{"compound": "Ni2AgCuPd2", "space_group": "Amm2", "method": "DFT (LDA)", "calculated energy band gap [eV]": 0.00}
{"compound": "rhombohedral RuCoNi2Si8", "space_group": "#160", "method": "DFT-PBEsol", "average volume per atom [Å^3/atom]": 13.3}
{"compound": "cubic CsRbGeI6", "space_group": "#216", "method": "MACE-MPA-0 (machine-learned potential)", "remark": "without LO-TO splitting", "highest Γ-point phonon frequency [1/cm]": 115}
{"compound": "tetragonal SiTa", "space_group": "#119", "method": "DFT-PBEsol", "average volume per atom [Å^3/atom]": 16.5}
{"compound": "orthorhombic TiTaAl6", "space_group": "#65", "system": "-3% biaxial strain in the (010) plane", "method": "EAM (force field)", "average volume per atom [Å^3/atom]": 16.8}
{"compound": "YGa3N4", "space_group": "R-3m", "method": "DFT-PBEsol", "remark": "doubtful: it includes the strain energy of another functional's geometry", "heat of formation [eV per atom]": -0.68}
{"compound": "Sn2S3Se", "system": "freestanding sheet", "method": "DFT-PBEsol", "remark": "doubtful", "ionisation energy [eV]": 6.79}
{"compound": "hexagonal Ru7Rh3", "space_group": "#187", "system": "+3% shear strain between [1-100] and [0001]", "method": "DFT-PBEsol", "density of states N(E) averaged over approximately E_F ± 0.2 eV [states/eV per atom]": 0.974, "strain energy per atom [meV/atom]": 5.313, "shearing stress (τ) [GPa]": 4.189}
{"compound": "8H-SiC", "system": "-4.5% uniaxial strain along [0001]", "method": "r²SCAN+D3(BJ)", "average volume per atom [Å^3/atom]": 9.9, "experimental value": "unstrained SiC (8-layer polytype, P63mc): volume 10.34 Å³/atom (diffraction)"}
{"compound": "trigonal Ga2InN3", "space_group": "#164", "method": "DFT-HSE06", "calculated minimum direct energy gap [eV]": 2.608}
{"compound": "orthorhombic TlInAsBr", "space_group": "#69", "system": "-2% biaxial strain in the (100) plane", "method": "DFT-PBEsol", "maximum first-shell As–neighbour separation r_max [angstrom]": 2.653, "strain perpendicular to the (100) plane [%]": 1.339}
{"compound": "Al4NPAs2", "space_group": "Cm", "method": "MACE-MPA-0 (machine-learned potential)", "remark": "without LO-TO splitting", "highest Γ-point phonon frequency [1/cm]": 567}
{"compound": "orthorhombic SrSnO3", "space_group": "#74", "system": "+1.6% uniaxial strain along [100]", "method": "rigid-ion Morse (force field)", "strain energy per atom [meV/atom]": 2.377, "stress along the uniaxial loading direction (positive for tension) [GPa]": 3.539}
{"compound": "monoclinic HfO2", "space_group": "P21/c", "system": "-0.75% biaxial strain in the (001) plane", "method": "DFT-PBE", "average electron effective mass [m₀]": 1.24}
{"compound": "trigonal W2SSe3", "space_group": "#156", "system": "+1.5% biaxial strain in the (0001) plane", "method": "DFT (LDA)", "average volume per atom [Å^3/atom]": 19.3}
{"compound": "β-tin Ge", "method": "GFN1-xTB (tight binding)", "lowest Γ-point phonon frequency excluding acoustic modes (imaginary reported as negative) [1/cm]": 67.68}